DFT results

Measurements on MnPtSb (F-43m) find a volume of 19.86 Å³/atom (diffraction).
Q: What does SevenNet-l3i5 (machine-learned potential) give for MnPtSb (I-4m2) (remark: not the ground state; doubtful)?
A: The volume is 20.2 Å³/atom.

Task: estimate the PBE result for zeta-Zn$_{13}$Fe ((001)-plane biaxial strain: +2%) (remark: doubtful).
Answer: energy relative to the unstrained cell 4.616 meV/atom